DFT results

| formula | space group | theory | remark | highest Γ-point phonon frequency [1/cm] | measured |
|---|---|---|---|---|---|
| delafossite copper gallium oxide | R-3m | DFT-LDA | without LO-TO splitting | 733 | highest zone-centre phonon = 729 cm⁻¹ (rhombohedral delafossite, Raman spectroscopy) |